Computed values

With HSE06, we obtain for monoclinic La$_{2}$ScAlO$_{6}$ [C2/m] a theoretical band gap of 5.49 eV.

With PBEsol, we obtain for tetragonal Li$_{3}$BiSe$_{4}$ [I$\bar{4}$2m] (remark: doubtful) an electron effective mass of 0.64 m_e.

With MACE-MPA-0 (machine-learned potential), we obtain for tetragonal Hf$_{8}$Ru$_{3}$Zn [P4/mmm] a formation energy of -0.41 eV/atom.

Calculations on CSe2 [Cmce] with GW (G0W0@r²SCAN) yield a theoretical band gap of 4.71 eV.

Calculations on In3Al2N2Sb3 [R3m] with MACE-MPA-0 (machine-learned potential) yield an elastic constant C44 of 17.96 GPa, a Poisson's ratio (Hill average) of 0.371, a longitudinal speed of sound in a polycrystal of 3.829 km/s, a transverse speed of sound in a polycrystal of 1.736 km/s and an elastic Debye temperature of 199.7 K.

With vdW-DF2, we obtain for β-Ti a volume of 17.8 Å³/atom. As measured, it has a volume of 17.68 Å³/atom (298 K, diffraction).

Calculations on rhombohedral Ca$_{4}$SrTe$_{5}$ [R$\bar{3}$m] with PET-MAD-S 1.6 (machine-learned potential) yield a lowest optical phonon at the zone centre (negative if imaginary) of 44.04 cm⁻¹.

With r²SCAN, we obtain for tetragonal YCoIn$_{5}$ [P4/mmm] a reflectance at 589 nm of 64.12 %, a refractive index at 589 nm of 4.138, an extinction coefficient at 589 nm of 4.442, a refractive index at 193 nm of 0.805 and an extinction coefficient at 193 nm of 2.294.

With HSE06, we obtain for tetragonal Mg$_{3}$WN$_{4}$ [I$\bar{4}$2m] a theoretical band gap of 4.12 eV.

With HSEsol, we obtain for orthorhombic Ca$_{2}$HfNb$_{3}$Ir$_{4}$ [C222] (external pressure of 6 GPa) a density of states within about 0.2 eV of the Fermi level of 0.260 states/eV per atom.

Calculations on monoclinic Ta$_{2}$Se$_{3}$ [P2$_{1}$/m] ([100] axis strained uniaxially by +0.5%) with PBEsol yield a density of states within about 0.2 eV of the Fermi level of 0.376 states/eV per atom, an energy relative to the unstrained cell of 0.160 meV/atom and a uniaxial stress, positive in tension of 0.580 GPa.

Calculations on orthorhombic TaTiPt$_{10}$ [Pmmm] (lattice fixed to that of TaTiIr$_{10}$) with r²SCAN yield a theoretical band gap of 0.00 eV.

Calculations on Mg3S2Te [Immm] with r²SCAN yield a volume of 20.5 Å³/atom.

Calculations on monoclinic NaLiCoS$_{2}$ [Cm] with r²SCAN+rVV10 (remark: doubtful) yield an electron effective mass of 2.66 m_e.

Calculations on Hf3ZrS6Se2 [C2/m] with r²SCAN+rVV10 (remark: doubtful) yield an electron effective mass of 0.64 m_e.

Calculations on Rb2K2AuBr2Cl [P2/m] (+2.4% biaxial strain in the (001) plane) with PBEsol yield a mean in-plane stress, positive in tension of 0.406 GPa.